Computed values

Within DFT-r2SCAN, MnCoSb (Fm-3m) is found to have a states at the Fermi level of 0.34 per eV per atom.

BaAuGe3 (I4mm) was studied in DFT-r2SCAN, where its mean Bader charge (Ba) equals 1.30 e, its mean Bader charge (Au) equals -0.87 e and its mean Bader charge (Ge) equals -0.14 e.

Ba4Sb2O (P21/m) was studied in r2SCAN+rVV10, where its mean Bader charge (Ba) equals 1.30 e, its mean Bader charge (Sb) equals -1.90 e and its mean Bader charge (O) equals -1.42 e.

Ag2P2O5F2 (C2/c) was studied in r2SCAN+rVV10, where its shear modulus equals 11.4 GPa, its Young's modulus equals 31.3 GPa, its Poisson ratio equals 0.37, its density equals 4.58 g/cm³, its hydrostatic bulk modulus equals 36.2 GPa and its universal anisotropy index equals 1.3.

KFeF3 (Cmmm) was studied in r2SCAN+U, where its electron mass (along c) equals 1.5 m_e, its electron mass (along b) equals 1.8 m_e and its electron mass (along a) equals 1.9 m_e.

BaSn2O3 (C2) was studied in DFT-r2SCAN, where its shear modulus equals 15.6 GPa, its Young's modulus equals 41.4 GPa, its Poisson ratio equals 0.33, its density equals 5.49 g/cm³, its hydrostatic bulk modulus equals 39.6 GPa and its universal anisotropy index equals 0.99.

Within r2SCAN + SOC, AgAl(SO4)2 (C2/m) is found to have a valence spin splitting of 0.00 meV, a valence spin splitting coefficient α of 0.00 eV Å, a conduction spin splitting of 0.00 meV and a conduction spin splitting coefficient α of 0.00 eV Å.

MnPtGe (P-6m2) was studied in DFT-r2SCAN, where its mean Bader basin volume (Mn) equals 11.2 Å³, its mean Bader basin volume (Pt) equals 20.2 Å³ and its mean Bader basin volume (Ge) equals 15.1 Å³.

Within DFT-HSE06, TaAsPCl13 (Cmc21) is found to have a computed band gap of 3.95 eV.

Cs2NaAsS4 (C2/m) was studied in r2SCAN+rVV10, where its band centre from the valence band top (filled shells, S 3p) equals -1.43 eV.

Within DFT-r2SCAN, SrHgBe2F8 (C2/m) is found to have an electron mass (normal to the bc plane) of 0.96 m_e, an electron mass (along b) of 1.0 m_e and an electron mass (along c) of 1.7 m_e.

Ba2Zn2Ge (C2/m) was studied in DFT-r2SCAN, where its shear modulus equals 17.8 GPa, its Young's modulus equals 44.6 GPa, its Poisson ratio equals 0.25, its density equals 5.12 g/cm³, its hydrostatic bulk modulus equals 29.4 GPa and its universal anisotropy index equals 0.29.

Within DFT-r2SCAN, LiSi2BO6 (Ibam) is found to have a field gradient Vzz (B) of 0.132 ×10²¹ V/m², a field gradient's asymmetry (B) of 0.95, a quadrupole coupling size (B) of 0.130 MHz and a highest NQR line (B) of 0.074 MHz.

Within r2SCAN+rVV10, Ni2IrTe6 (P-31m) is found to have a permittivity at 633 nm (ε1) of -1.3 and a permittivity at 633 nm (ε2) of 21.

Within r2SCAN+rVV10, BaAuSb (I41md) is found to have an electrons per atom (filled shells, Sb 5p) of 4.4 and a band centre from the Fermi level (filled shells, Sb 5p) of -2.55 eV.

Within DFT-r2SCAN, RhAu5Zn6 (Immm) is found to have an interband ε2 (0.5 eV) of 121, an interband ε2 (0.75 eV) of 57, an interband ε2 (1 eV) of 28, an interband ε2 (1.25 eV) of 16, an interband ε2 (1.5 eV) of 11 and an interband ε2 (2 eV) of 9.0.

Within DFT-r2SCAN, CaCu3Ir4O12 (Im-3) is found to have a reflectance (450 nm) of 30 %, a reflectance (550 nm) of 24 %, a reflectance (633 nm) of 24 % and a reflectance (650 nm) of 23 %.

Sr9Co2Mn5O21 (C2/c) was studied in r2SCAN+U, where its gap slope with pressure equals 6.3 meV/GPa, its computed gap slope with log volume equals -0.71 eV, its computed least direct gap slope with log volume equals -0.66 eV, its log moment slope with log volume equals 0.24 and its hydrostatic bulk modulus equals 112 GPa.

Within DFT-r2SCAN, KNb3O6(SeO3)2 (Pbcm) is found to have an electron density of states mass of 4.1 m_e, an effective density of conduction states at 300 K of 2.1e+20 per cm³, a distance to the next conduction band of 0.00 eV, a hole mass of 5.3 m_e, a hole density of states mass of 7.6 m_e and an effective density of valence states at 300 K of 5.3e+20 per cm³.

Ti2Rh6H (Fm-3m) was studied in DFT-r2SCAN, where its states at the Fermi level equals 0.50 per eV per atom.

Within DFT-r2SCAN, LaRh3Sb (Imma) is found to have an electrons per atom (filled shells, La 5d) of 2.1, a band centre from the Fermi level (filled shells, La 5d) of -2.83 eV, an electrons per atom (filled shells, La 4f) of 0.3, a band centre from the Fermi level (filled shells, La 4f) of -1.87 eV, an electrons per atom (filled shells, Rh 4d) of 8.4 and a band centre from the Fermi level (filled shells, Rh 4d) of -2.41 eV.

MnNi2Pd (P4/mmm) was studied in DFT-r2SCAN, where its mean Bader basin volume (Mn) equals 10.3 Å³, its mean Bader basin volume (Ni) equals 11.8 Å³ and its mean Bader basin volume (Pd) equals 15.9 Å³.

Ti5MnRh6 (P2/m) was studied in DFT-r2SCAN, where its resistivity times mean free path along worst axis equals 25.1 ×10⁻¹⁶ Ω m².

Within r2SCAN+rVV10, Mn2GeSe4 (I-4) is found to have a volume of 24.6 Å³ per atom. When Mn2GeSe4 (Pnma) is measured, the volume is 23.35 Å³/atom (diffraction).